Simulation summary

RhS4Ta, freestanding sheet / hybrid DFT (HSE06) / calculated band gap: 0.9 eV
InN4Sc3 in P4/mmm / hybrid DFT (HSE06) / calculated band gap: 1.4 eV
Cl8ScTa in P2, applied [010]–[100] shear of +4.5% / GLLB-SC / calculated band gap: 3.8 eV
Cd3O8Pb5 in Imm2 / DFT (r2SCAN) / calculated band gap: 1.6 eV
thortveitite-type Mn2O7P2, (100) plane strained biaxially by +0.5% / hybrid DFT (HSE06) / calculated band gap: 4.6 eV
HfNb3Si8 in C222 / vdW-DF-cx / calculated band gap: 0.0 eV
zinc-blende AlN / WC / calculated band gap: 3.2 eV; vs experimental value: band gap = 5.34 eV (zinc blende, indirect)
NbWCr2N2 in P4/nmm, +1.5% biaxial strain in the (100) plane / DFT (PBE) / calculated band gap: 0.0 eV
MoS4W, freestanding sheet / rev-vdW-DF2 / calculated band gap: 1.9 eV
MoSTe in R3m, at a pressure of 1 GPa / HSE06@PBE / calculated band gap: 0.7 eV
ZrSiO4 in C2/m / DFT (r2SCAN) / calculated band gap: 4.9 eV; vs experimental value: ZrSiO4 (body-centred tetragonal, I41/amd): band gap = 6.5 eV (approximate)
InGa3Sb4 in R3m, on the lattice of InAl3Sb4 / HSE03 / calculated band gap: 0.0 eV; vs experimental value: unstrained Ga0.75In0.25Sb (alloy, F-43m): band gap = 0.5 eV (polycrystal, 300 K, electrical and optical)
N2NbTa in C2, under biaxial strain of +1% in the (010) plane, other dimensions fixed / r2SCAN+rVV10 / calculated band gap: 0.0 eV
CdLa2O6Si in P4/mmm / DFT (PBEsol) / calculated band gap: 0.0 eV
galena (PbS) in Fm-3m, Pmmn before relaxation / HSE06@PBE / calculated band gap: 0.7 eV; vs experimental value: band gap = 0.42 eV (300 K)
Na3As-type Na3Sb / HSE06@PBE / calculated band gap: 1.0 eV; vs experimental value: band gap = 1.1 eV (α)
BeS2Zn in I-42d / TASK / calculated band gap: 4.4 eV
InLaLi2 in Fm-3m / PBEsol+D3(BJ) / calculated band gap: 0.0 eV
O8TaTi2Y in I-4m2 / DFT (PBE) / calculated band gap: 2.7 eV
chalcopyrite CuGaSe2, (001) plane strained biaxially by -1.2% / DFT (r2SCAN) / calculated band gap: 0.6 eV; vs experimental value: unstrained CuGaSe2 (chalcopyrite, I-42d): band gap = 1.68 eV (300 K)
AlB2N3 in Cmcm / HSE06@PBE / calculated band gap: 4.7 eV
SnSb in P4/mmm, +1.5% uniaxial strain along [110] / DFT (r2SCAN) / calculated band gap: 0.0 eV; vs experimental value: unstrained SnSb (alloy, R-3m): band gap = 0 eV (metallic, no gap)
InMnO3 in P6_3/mmc, (0001) plane strained biaxially by -2.4% / DFT (PBEsol) (remark: not the ground state) / calculated band gap: 0.0 eV
Bi3Sb5 in R3m / SCAN / calculated band gap: 0.0 eV
willemite-II N4Si3, at a pressure of 12 GPa / DFT (PBEsol) / calculated band gap: 4.0 eV; vs experimental value: N4Si3 (amorphous) at ambient pressure: band gap = 5.0 eV (approximate value)
P2S6Ti in Fdd2 / hybrid DFT (HSE06) / calculated band gap: 2.4 eV
Mn2SeTe in R-3m, +3.6% shear strain between [11-20] and [1-100] / DFT (PBE) / calculated band gap: 0.3 eV; vs experimental value: Mn2SeTe (alloy, P63mc): band gap = 2.7 eV (film, UV-visible optical transmission)
O9Pb3Ti2Zr in Pm / DFT (PBEsol) / calculated band gap: 2.0 eV
AsI3, freestanding sheet, strained +0.5% along both in-plane axes / HSE06@PBE / calculated band gap: 2.9 eV
Mo4SSe7 in P3m1, +1.6% biaxial strain in the (0001) plane, other dimensions held / GFN1-xTB (tight binding) (remark: doubtful: it relaxed to a cell whose proportions differ from the given one's by over 8%) / calculated band gap: 0.4 eV
Ga4In4N12ScY3 in P3m1 / hybrid DFT (HSE06) / calculated band gap: 2.4 eV
BrNNb in Pmn2_1 / DFT (PBEsol) / calculated band gap: 0.0 eV